First-principles data

Q: What does DFT (PBEsol) give for Sn3PbTeSe3 in No. 38?
A: The incompressibility is 46 GPa.

Task: estimate the PBEsol+DMFT result for dimanganese arsenide in No. 129.
Answer: maximum dynamically screened moment of a d shell in the paramagnetic state 3.651 μ_B and largest instantaneous d-shell magnetic moment 3.780 μ_B

Task: estimate the TASK result for wurtzite GaN in P63mc.
Answer: computed E_gap 2.97 eV
When it is measured, the band gap is 3.4 eV (wurtzite, optical).

Q: What does hybrid DFT (HSE06) give for ScGaAlN3 in I4mm (at 8 GPa)?
A: The computed smallest direct gap is 1.920 eV.

Task: estimate the DFT (PBEsol) result for LaSbS2F2 in No. 31.
Answer: minimum optical phonon frequency ω_min at the Γ point (imaginary modes negative) -42.71 1/cm, average high-frequency dielectric constant 7.058 and long-wavelength refractive index n∞ averaged over polarisation directions 2.657

Task: estimate the DFT (LDA) result for AgPdY2 in No. 225.
Answer: formation enthalpy -0.61 eV atom⁻¹

Q: What does HISS give for La2Cu2SbP in P-6m2 (on the lattice of La2Pt2SbP)?
A: The computed E_gap is 0.00 eV.

Q: What does MACE-MPA-0 (machine-learned potential) give for AlMn2Si2 in No. 164 (remark: not the ground state)?
A: The GH is 51.58 GPa, the Young's modulus E in the Hill approximation is 136.6 GPa, the elastic modulus C11 is 217.7 GPa, the elastic modulus C12 is 109.8 GPa, the elastic modulus C13 is 50.69 GPa and the elastic modulus C33 is 311.4 GPa.

Q: What does r²SCAN+D3(BJ) give for NiSe2 in P-3m1?
A: The minimum optical phonon frequency ω_min at the Γ point (imaginary modes negative) is 137.9 1/cm.

Q: What does DFT (PBEsol) give for SnSiC in No. 164 (+1.5% uniaxial strain along [1-100])?
A: The N(E) within ~0.2 eV of EF is 0.137 states/eV per atom, the strain-induced change in total energy is 2.039 meV per atom and the uniaxial stress (+ tensile, − compressive) is 2.480 GPa.

Q: What does DFT (r2SCAN) give for Sn4SiGe5 in Imm2 (-3% biaxial strain in the (010) plane)?
A: The lattice parameter a is 4.109 Å, the b lattice parameter is 4.343 Å, the lattice parameter c is 29.30 Å, the calculated density is 5.502 g/cm^3, the average nearest-neighbor distance is 2.525 Å and the min. Si–1NN distance is 2.427 Å.

Task: estimate the r²SCAN50 result for ordered AlAs0.25Sb0.75 in No. 25.
Answer: volume per atom 26.9 A^3/atom